Simulation summary

InGa2AlSb4 (space group Cm) / LDA / cell volume per atom: 29 Å3/atom
TiMoAl (space group F-43m) / r²SCAN / unit cell dimension a: 6.090 angstrom / density ρ: 5.023 g cm⁻³ / average nearest-neighbor distance: 2.637 angstrom
CSi7 (space group I-42m) / GFN1-xTB (tight binding) / cell volume per atom: 19 Å3/atom
ordered W0.5Mo0.5Co3 (space group P-6m2), uniaxial strain ε = +3% along [11-20] / PBE / cell volume per atom: 12 Å3/atom
MnMoN2 (space group P-6m2), at 12 GPa / PBEsol / magnetic moment: 0.0 μ_B/atom
ordered W0.75Mo0.25Si2 (space group C2/m), uniaxial strain ε = +0.75% along [010] / MACE-MPA-0 (machine-learned potential) / cell volume per atom: 14 Å3/atom
lithium indium sulfide (space group R3m) / PET-OMat-S (machine-learned potential) / arithmetic mean of the Voigt and Reuss shear moduli: 15.17 GPa / Young's modulus (Voigt–Reuss–Hill average): 39.32 GPa / c11: 69.07 GPa / c12: 29.65 GPa / c13: 14.34 GPa / c33: 45.30 GPa
PbO, sheet, +1.5% biaxial strain in its plane / HSE06@PBE / CBM depth below vacuum: 2.0 eV
Ta8C3N5 (space group Pmm2), Pmm2-ordered, unlike-pair fraction 46% / LDA / average DOS within approximately ±0.4 eV of the Fermi level: 0.364 states/eV per atom
LiPd2FeO4 (space group C2/m) / PET-OMat-S (machine-learned potential) (remark: without LO-TO splitting) / highest optical phonon frequency at Γ: 605 1/cm
Ba2TiSnO6 (space group P4/mmm), (001) biaxial strain, ε = +0.5% / PBEsol / unit cell dimension a: 4.088 angstrom / c-axis length: 8.071 angstrom / density ρ: 6.614 g cm⁻³ / average nearest-neighbor distance: 2.170 angstrom / smallest first-neighbour distance of titanium: 1.941 angstrom / maximum first-shell Ti–neighbour separation r_max: 2.044 angstrom
Ga6P5As (space group P3m1), (0001) biaxial strain, ε = -1% / PBE / cell volume per atom: 21 Å3/atom
AlBiO4 (space group P63mc) / HSE03 / theoretical Eg^dir: 1.995 eV
La4Bi3 (space group I-43d) / r²SCAN / cell volume per atom: 34 Å3/atom
Ge8SSe3Te4 (space group Pm), uniaxial strain ε = +2.4% along [010] / rev-vdW-DF2 / maximum first-shell S–neighbour separation r_max: 2.586 angstrom / ⟨ε⊥⟩: -0.884 %
ReSeTe, ultrathin sheet / PET-OMAD-S (machine-learned potential) / average in-plane Young's modulus of the sheet: 59.59 N/m
Al3BN4 (space group P-43m), +3.6% equibiaxial strain in (001), other strain components zero / r²SCAN / theoretical Eg^dir: 3.733 eV
cubic perovskite CsCdF3 (space group Pm-3m), +3.6% uniaxial strain along [001] / GLLB-SC / theoretical Eg^dir: 7.231 eV
cubic perovskite cadmium titanium oxide (space group Pm-3m), with the lattice vectors of EuTiO3 / LDA (VWN) (remark: doubtful) / average DOS within approximately ±0.2 eV of the Fermi level: 0.037 states/eV per atom
Fe2CoPd5 (space group P4/mmm), (100) biaxial strain, ε = +0.75% / PBEsol / c-axis length: 3.783 angstrom / density ρ: 10.74 g cm⁻³ / average nearest-neighbor distance: 2.642 angstrom / smallest first-neighbour distance of cobalt: 2.656 angstrom / maximum first-shell Co–neighbour separation r_max: 2.698 angstrom / lattice strain perpendicular to the (100) planes: -0.561 %
ZrSeTe (space group P3m1) / PBE+D3(BJ) / cell volume per atom: 27 Å3/atom
MoPtNiAl3 (space group Amm2), with the lattice vectors of CoPtNiAl3 / r²SCAN / average DOS within approximately ±0.2 eV of the Fermi level: 0.572 states/eV per atom
In4AlBP6 (space group P3m1) / PBEsol / cell volume per atom: 22 Å3/atom
L10 iron palladium (space group P4/mmm) / PBEsol / average DOS within approximately ±0.2 eV of the Fermi level: 0.632 states/eV per atom / average Fermi velocity: 4.689 10⁵ m/s / spin polarization near the Fermi level: -57.60 % / largest local magnetic moment (spin contribution): 2.869 Bohr magnetons; vs experiment: ordered moment 3.01 μB (for Fe, extrapolated from room temperature to 0 K, by neutron diffraction)
TaVMoSi6 (space group P2), (001) biaxial strain, ε = +1.2% / PBE / unit cell dimension a: 4.733 angstrom / unit-cell edge length b: 6.575 angstrom / c-axis length: 4.681 angstrom / density ρ: 6.529 g cm⁻³ / average nearest-neighbor distance: 2.549 angstrom / smallest first-neighbour distance of silicon: 2.528 angstrom
defect chalcopyrite cadmium gallium telluride (space group I-4), (001) biaxial strain, ε = +1.2% / r2SCAN+D3(BJ) / ΔE vs. the undeformed cell: 1.041 meV per atom / half-trace of the in-plane stress tensor (compression negative): 0.429 GPa
NaAgCl2 (space group P-3m1) / PBEsol / me*: 0.39 m₀
nickel / PBEsol / average DOS within approximately ±0.2 eV of the Fermi level: 1.639 states/eV per atom / average Fermi velocity: 2.891 10⁵ m/s / spin polarization near the Fermi level: -79.76 % / arithmetic mean of the Voigt and Reuss shear moduli: 107.4 GPa / Young's modulus (Voigt–Reuss–Hill average): 278.4 GPa / c11: 316.0 GPa; vs experiment: shear modulus 76 GPa (electroformed), Young's modulus 214 GPa (293 K), C11 248.1 GPa (fcc, 298 K)
paraelectric SbSI (space group Pnma), -1.2% uniaxial strain along [010] / r2SCAN+D3(BJ) (remark: doubtful) / hole conductivity effective mass (directional harmonic mean): 0.589 m₀
BaAl2TiO6 (space group P4/mmm) / MACE-MPA-0+D3(BJ) (machine-learned potential) / K0: 183 GPa
B2AsSb (space group P-4m2) / PBE / cell volume per atom: 16 Å3/atom
Sn3CdHgSe5 (space group Cm) / PET-MAD-S 1.6 (machine-learned potential) / wavenumber of the lowest-lying optical phonon at the Brillouin zone centre (negative if imaginary): -45.65 1/cm